Calculated properties

We ran DFT (PBEsol) on Ca4GeBr4 [P-43m] and found that its atomic volume is 34 Å3/atom.

When hexagonal LiC [P6₃/mmc] is calculated with r2SCAN+D3(BJ), the atomic volume is 11 Å3/atom. Experimentally, LiC (Immm) has a volume of 11.99 Å³/atom (diffraction).